Simulation summary

Calculations on HfVAu4 [P4/mmm] with PBEsol yield a lowest optical phonon at the zone centre (negative if imaginary) of 60.36 cm⁻¹. Calculations on monoclinic Hg14BiSe9Te6 [Cm] with HSE06 yield a calculated widest gap near the Fermi level of 0.289 eV and a calculated gap between filled and empty levels of 0.000 eV. With r²SCAN, we obtain for Ga substituting for Ge in K4Au7Ge2 [R-3m] (1 in 4) a density of states within about 0.4 eV of the Fermi level of 0.231 states/eV per atom. Calculations on a neutral Se vacancy (site 1 of 4) in Mn3Se4Te2 [P3m1] (36-atom cell) with HSE06 (remark: doubtful: the k-mesh, or the interpolation on it, may be too coarse) yield a net spin moment of the cell of 38.89 μB. With vdW-DF3-opt1, we obtain for orthorhombic CaRhZn(110) surface [Pnma] (film 11.1 angstroms in thickness) (remark: doubtful: it includes the strain energy of another functional's geometry) a surface energy of 1.38 J/m². With PBEsol, we obtain for tetragonal Sc4AgCu [P4/mmm] a magnetic moment of 0.24 μB per atom. Calculations on monoclinic Ti4Ta4W3 [C2/m] with r²SCAN yield a density of states within about 0.4 eV of the Fermi level of 1.036 states/eV per atom. With HISS, we obtain for the (001) surface of Gd2SCl4 [C2/c] (10.3 Å film) an electron affinity of 3.90 eV. With MS0, we obtain for Sn substituting for Sb in A15 V3Sb [Pm-3n] (1 in 8) a density of states within about 0.4 eV of the Fermi level of 0.727 states/eV per atom. With rVV10, we obtain for monoclinic ordered MgBr0.5I1.5 [Pm] (remark: without LO-TO splitting) a highest zone-center phonon of 258 cm⁻¹. With HSE06, we obtain for the (010) surface of Ba2HgPSb [P21/m] (11.7 Å film) an ionization energy of 3.97 eV. Calculations on a nanosheet of rhombohedral Ge6SnSe8 [R-3] (1L nanosheet) with HISS yield a calculated band gap of 1.40 eV. Calculations on Zn substituting for Cu (next to 1 Cu and 11 Pd) in Pd8Cu3 [C2/m] (1 in 9) with MS-PBEl yield a density of states within about 0.4 eV of the Fermi level of 1.123 states/eV per atom. Calculations on Mg4Pd5Sn6 [Cm] with HSE06 yield a density of states within about 0.4 eV of the Fermi level of 0.331 states/eV per atom. Calculations on Tl2Pb2Se3 [P-1] with rMS-RPBEl yield a calculated widest gap near the Fermi level of 0.287 eV and a calculated gap between filled and empty levels of 0.287 eV. Calculations on the (100) surface of Cs2ReFBr5 [I4mm] (14.9 Å film) with optPBE-vdW (remark: not the ground state) yield a largest spin moment on one atom of 2.365 μB. Calculations on tetragonal YbCr2Si2(100) surface [I4/mmm] (film 3.7 angstroms in thickness) with mBEEF (remark: doubtful: the result may owe much to the strain of another method's geometry; 4f moments left out) yield a largest spin moment on one atom of 0.771 μB. Calculations on TiCl2 [R3m] with rVV10 yield a calculated smallest direct gap of 0.946 eV. Calculations on Zr3Ni4SiGe3 [Imm2] with r²SCAN yield a formation energy of -0.79 eV per atom. With r²SCAN, we obtain for neutral antisite Ni on the Co sublattice (next to 8 Co and 4 Fe) in tetragonal Fe2Co5Ni [I4/mmm] (cell size N_atoms = 32) a mean outward shift of the defect site's first shell of neighbours of -0.003 Å and a largest shift of a host atom of 0.012 Å. With r2SCAN+rVV10, we obtain for trigonal MnPd2O6 [P-31m] a lattice constant a of 5.176 Å, a lattice constant c of 4.240 Å, a density of 6.141 g/cm³, a mean distance to the nearest neighbour of 1.939 Å and a mean distance from Pd to its 6 nearest neighbours of 2.005 Å. Calculations on Sr3Zn11 [Immm] with PBEsol yield a formation energy of -0.19 eV per atom. Calculations on Cl replacing Te in hexagonal ordered ScTe0.5Se0.5 [P6_3/mmc] (substitution level 1/8) with HSE06 yield a substitution energy of 0.71 eV. With HSE06, we obtain for a neutral missing Au atom in tetragonal ZrAuGa2 [P4/mmm] (cell size N_atoms = 32) a density of states within about 0.4 eV of the Fermi level of 0.336 states/eV per atom. With r2SCAN+D3(BJ), we obtain for a neutral missing O atom in tetragonal BiNbO4 (bismuth niobate) [I4_1/a] (24-atom cell, μi = μi(pure element)) a formation energy of 5.19 eV. With PET-OMat-S (machine-learned potential), we obtain for Sb replacing As in rhombohedral AsP3 [R3] (substitution level 1/18) a substitution energy of 0.19 eV. Calculations on Ga substituting for Pt (4-fold site) in La2IrPt3Si4 [P-4m2] (1 in 12) with HSE06 yield a density of states within about 0.4 eV of the Fermi level of 0.365 states/eV per atom. Calculations on a neutral missing Mg atom (site 2 of 2) in monoclinic Mg2SnSiN4 [P2_1] (32-atom cell, μi = μi(pure element)) with AM05 (remark: doubtful: it includes the strain energy of another functional's geometry) yield a formation energy of 6.64 eV. With PBEsol, we obtain for Al3Ga2P5 [Imm2] a shear modulus (Hill average) of 48.42 GPa, a Young's modulus (Hill average) of 122.3 GPa, a Poisson's ratio (Hill average) of 0.263, a Vickers hardness (empirical estimate) of 7.311 GPa, a longitudinal speed of sound in a polycrystal of 7.007 km/s and a transverse speed of sound in a polycrystal of 3.974 km/s. With BEEF-vdW, we obtain for Lu substituting for Ba (site 2 of 2) in 6H-BaRuO3 [P63/mmc] (1 in 6) a density of states within about 0.4 eV of the Fermi level of 0.671 states/eV per atom. Calculations on monoclinic Hf2PtGe2 [C2/m] with MS-PBEl yield a density of states within about 0.4 eV of the Fermi level of 0.415 states/eV per atom. With PBEsol, we obtain for tetragonal CeSbTe [P4/nmm] a volume of 28.1 Å³ per atom. Experimentally, CeSbTe (Pnma) has a volume of 30.15 Å³/atom (diffraction).